- L12 FeNi3 (space group Pm-3m): MACE-MPA-0 (machine-learned potential) volume per atom 11.2 Å^3/atom [experiment: volume = 11.14 Å³/atom (diffraction)]